Computed values

## AuBaGe₂ [R-3m]
DFT-PBEsol results
volume: 24.0 Å³ per atom

## InMgBr₂Cl [P4/mmm]
TPSSh results
volume: 27.8 Å³ per atom

## AlInBP₃ [Cm]
PET-OMAD-S (machine-learned potential) results
volume: 18.4 Å³ per atom

## Ga₂CaAs₂O₇ [R32]
MACE-MPA-0 (machine-learned potential) results
volume: 16.0 Å³ per atom

## stannite Cu2CdGeSe4 [I-42m], -1.2% biaxial strain in the (001) plane
DFT-r2SCAN results
volume: 22.9 Å³ per atom

## LuScZnIn [I4/mmm], +1.5% biaxial strain in the (110) plane
DFT-PBEsol results
volume: 21.1 Å³ per atom

## Ag₃Na₃SbAs [R3m]
DFT-PBEsol results
volume: 23.9 Å³ per atom

## ordered AgGaS₀.₅Se₁.₅ [C2], +1.6% (001) biaxial strain
DFT-PBEsol results
volume: 23.5 Å³ per atom

## Cr₃VB₂ [Fmm2], uniaxial strain ∥ [001]: +1.6%
DFT (LDA) results
volume: 9.2 Å³ per atom

## ordered In₀.₇₅Al₀.₂₅P₀.₇₅As₀.₂₅ [Amm2]
SCAN+rVV10 results
volume: 24.7 Å³ per atom

## AgZr₄ [I4/mmm]
r²SCAN+SOC results
volume: 21.9 Å³ per atom

## CuZn2Al [Pmm2]
r²SCAN+SOC results
volume: 13.6 Å³ per atom

## zinc-blende magnesium telluride
PET-OMAD-S (machine-learned potential) results
volume: 33.4 Å³ per atom
measured: MgTe (P63mc): volume = 33.00 Å³/atom (diffraction)

## Ag₆AsPS₈ [Pm], uniaxial strain ∥ [100]: -0.8%
DFT-PBEsol results
volume: 21.1 Å³ per atom

## ZnAg₂Cl₄ [I-4]
SevenNet-0 (machine-learned potential) results
volume: 27.8 Å³ per atom

## ordered TaSi₀.₅Ge₀.₅ [P2/m]
DFT-HSE06 results
volume: 16.1 Å³ per atom

## CrB-type ScSi [Cmcm], at 2.5 GPa
DFT-PBEsol results
volume: 17.2 Å³ per atom

## CaAlIn5 [P4/mmm]
DFT-r2SCAN results
volume: 25.5 Å³ per atom

## Pt₃Se₄S₂ [C2/m]
rVV10 results
volume: 21.0 Å³ per atom

## Y₃La₅Mg₄ [I4/mmm]
DFT-PBEsol results
volume: 29.9 Å³ per atom

## L11 CuPt, +4.5% (11-20) biaxial strain
PET-OMAD-S (machine-learned potential) results
volume: 14.2 Å³ per atom

## Pb2TeBr2 [R-3m]
r²SCAN+rVV10 results
volume: 34.8 Å³ per atom

## VTiSi₂ [Immm]
rev-vdW-DF2 results
volume: 13.9 Å³ per atom

## KAcSe₂ [R-3m], -3% (0001) biaxial strain
optB88-vdW results
volume: 33.1 Å³ per atom

## Ga2Al3PBi4 [R3m]
SevenNet-0 (machine-learned potential) results
volume: 30.4 Å³ per atom

## Ca3Y2ScPt6 [C2]
r²SCAN+SOC results
volume: 21.7 Å³ per atom

## Zn₆MoZr [P4/mmm]
DFT-PBEsol results
volume: 15.1 Å³ per atom

## FeB-type titanium monosilicide [Pnma]
DFT-HSE06 results
volume: 14.6 Å³ per atom

## Hf₄AsN₂S [P-6m2]
r²SCAN+SOC results
volume: 14.8 Å³ per atom

## ordered Sn₀.₂₅Si₀.₇₅ [P3m1], uniaxial strain ∥ [0001]: -2%
PET-OMat-S (machine-learned potential) results
volume: 23.6 Å³ per atom

## AlCuBaSi₂ [I-4m2], uniaxial strain ∥ [001]: -0.8%
SevenNet-l3i5 (machine-learned potential) results
volume: 20.3 Å³ per atom

## Cd₂MgBeSe₄ [P-42m]
DFT-PBEsol results
volume: 24.4 Å³ per atom